- cinnabar HgTe: HSE06 theoretical smallest direct gap 1.210 eV; vs expt.: HgTe (F-43m): band gap = 0 eV (a semimetal, at an unstated temperature)
- SrTi2SnO6 (space group Fm-3m): TPSS theoretical energy band gap 1.44 eV
- KLaTi2O6 (space group Amm2), under biaxial strain of +1% in the (001) plane: PET-OMAD-S (machine-learned potential) strain-induced change in total energy 2.170 meV per atom, average of the two in-plane principal stresses (tension taken as positive) 3.237 GPa
- SiGeO4 (space group Cmmm), +3% uniaxial strain along [001]: HSE06@PBE theoretical smallest direct gap 4.290 eV
- wurtzite AlP, under biaxial strain of -2.4% in the (11-20) plane: LDA electron effective mass 0.32 mₑ
- Co2PtPd (space group Pmmm): PBE total magnetic moment per atom 1.10 μB per atom
- Cr3C (space group Pnma): LAK (remark: doubtful: it includes the strain energy of another functional's geometry) formation enthalpy 0.41 eV/atom
- tetragonal rutile SnO2, under 4.5 GPa: GW (G0W0@PBE) theoretical smallest direct gap 2.433 eV; vs expt.: SnO2 (rutile, P42/mnm) at ambient pressure: band gap = 3.8 eV (powder, UV-vis-NIR diffuse reflectance)
- LuTaO4 (space group P2_1): PBE volume per atom 11.9 A^3/atom; vs expt.: LuTaO4 (P2/c): volume = 11.92 Å³/atom (diffraction)
- TaPb2CGe2 (space group P3m1), under 0.5 GPa: SCAN average DOS within approximately ±0.2 eV of the Fermi level 0.424 states/eV per atom
- ordered Hf0.5Zr0.5I2Cl2 (space group P2), lattice fixed to that of HfZrBr4Cl4: LDA direction-averaged hole mass m_h (harmonic mean) 0.544 mₑ
- rhombohedral BaTiO3, under biaxial strain of +2% in the (0001) plane: PBE lattice constant a 5.863 Å, c-axis lattice parameter 7.068 Å, D_calc 5.520 g cm⁻³, avg. NN distance r_NN 2.055 Å, minimum distance from O to its nearest neighbors 1.866 Å, maximum first-shell bond length around oxygen 1.866 Å; vs expt.: unstrained BaTiO3 (P4mm): density = 5.9 g/cm³ (single crystal, given as specific gravity); unstrained BaTiO3 (R3m): a = 5.656, c = 6.953 Å (diffraction)
- SrAl2HfO6 (space group P4/mmm): PBE formation enthalpy -2.92 eV/atom
- ordered Ta0.75Nb0.25C (space group C2/m), under biaxial strain of +3% in the (001) plane: PBEsol average DOS within approximately ±0.2 eV of the Fermi level 0.347 states/eV per atom, strain-induced change in total energy 41.18 meV per atom, average of the two in-plane principal stresses (tension taken as positive) 19.12 GPa
- GaAlO3 (space group R-3), -3% uniaxial strain along [11-20], other dimensions held: PBE theoretical smallest direct gap 4.154 eV; vs expt.: GaAlO3 (alloy, R-3c): band gap = 6.45 eV (film, XPS energy-loss onset)
- ThHf2O6 (space group C2/m): HSE06 theoretical energy band gap 6.74 eV
- TiRuSi (space group Pnma): WC volume per atom 14.3 A^3/atom; vs expt.: TiRuSi (Ima2): volume = 14.16 Å³/atom (diffraction)
- cubic SrZrO3: LDA compression modulus 176 GPa; vs expt.: SrZrO3 (Pnma): bulk modulus = 157 GPa (powder, quoted from McKnight et al. and Knight and Bull)
- SrBaRu2O6 (space group Fm-3m), -3% biaxial strain in the (001) plane: PBE (remark: doubtful) maximum site-projected spin moment 0.644 μB
- NbNO (space group I4_1md), +1% uniaxial strain parallel to [110]: PBE lattice constant a 3.946 Å, c-axis lattice parameter 10.34 Å, D_calc 5.071 g cm⁻³, avg. NN distance r_NN 1.940 Å, minimum distance from Nb to its nearest neighbors 1.920 Å, maximum first-shell bond length around niobium 2.082 Å
- MgHgTe2 (space group P4/mmm): MACE-MPA-0 (machine-learned potential) formation enthalpy -0.41 eV/atom
- SiC (space group P3m1): PET-OMat-S (machine-learned potential) formation enthalpy 0.28 eV/atom; vs expt.: SiC (cubic, beta, F-43m): formation enthalpy = -65.3 kJ/mol (298.15 K)
- delafossite CuGaO2 (space group R-3m): PBEsol D_calc 6.271 g cm⁻³, avg. NN distance r_NN 1.882 Å, lattice constant a 2.974 Å, c-axis lattice parameter 17.14 Å, mean Ga-site bond distance (CN = 6) 1.993 Å; vs expt.: density = 6.034 g/cm³ (X-ray), a = 3.028, c = 17.112 Å (diffraction)
- Ge2VSbTe5 (space group P3m1): r2SCAN (remark: doubtful: it includes the strain energy of another functional's geometry) formation enthalpy -0.14 eV/atom
- ZnTiIr2 (space group Fm-3m): PBE volume per atom 14.4 A^3/atom
- Al2GaAs3 (space group I-4m2), +1% biaxial strain in the (110) plane: SCAN electron effective mass 0.11 mₑ
- TaSi (space group Cmmm): PBE average DOS within approximately ±0.2 eV of the Fermi level 0.398 states/eV per atom, mean magnitude of the group velocity on the Fermi surface 8.457 10⁵ m/s, arithmetic mean of the Voigt and Reuss shear moduli 88.67 GPa, VRH Young's modulus 228.2 GPa, Poisson's ratio (Voigt–Reuss–Hill average) 0.287, aggregate compressional wave velocity V_P 5.210 km s⁻¹
- HgBr (space group P63mc): rev-vdW-DF2 structural energy difference relative to the I4/mmm form 326.1 meV per atom
- wurtzite CdTe, initialized in the wurtzite phase: r2SCAN arithmetic mean of the Voigt and Reuss shear moduli 13.64 GPa, VRH Young's modulus 36.79 GPa, elastic constant C11 59.72 GPa, elastic constant C12 33.33 GPa, elastic constant C13 27.07 GPa; vs expt.: CdTe (F-43m): shear modulus = 14.2 GPa, Young's modulus = 38 GPa (polycrystal, 298 K)
- Co3Ni3Cd2N2 (space group Pmmm), +1.5% uniaxial strain along [100]: PBE total magnetic moment per atom 0.36 μB per atom
- SiO2 (space group Ima2), under biaxial strain of +1.5% in the (100) plane: PBEsol (remark: doubtful) direction-averaged hole mass m_h (harmonic mean) 3.932 mₑ
- Li8Cu3Co2O10 (space group Cm): PBE+U maximum site-projected spin moment 1.870 μB